BaMgB₂O₅ (C2), -0.5% (100) biaxial strain | HSE | longest center-to-vertex distance in the Ba coordination polyhedron 3.062 Å | out-of-plane strain ε⊥ for the (100) orientation 0.368 %
Mo₂Co (I4/mcm) | HSE | lowest zone-centre optic mode frequency (negative when imaginary) -35.93 1/cm
Cs₄BaSr₃Bi₄ (I-42m), -0.8% (001) biaxial strain | r2SCANh | calculated minimum direct energy gap 1.510 eV
MgYZn₂Hg (I-4m2) | HSE | calculated band-gap energy 0.0 eV
In₃AlN₃Sb (P3m1) | GGA-PBEsol | bulk modulus B0 96 GPa
chalcopyrite CuAlS₂, pressure: 4 GPa | SCAN+rVV10 | calculated band-gap energy 2.2 eV [experiment: CuAlS2 (I-42d) at ambient pressure: band gap = 3.5 eV (optical absorption and thermoreflectance)]
SnMgSe₂ (P6₃mc) | DFT-LDA | lowest zone-centre optic mode frequency (negative when imaginary) 21.45 1/cm
Nb₂TiSnS₈ (P-1) | HSE06+D3(BJ) | average volume per atom 19 A^3/atom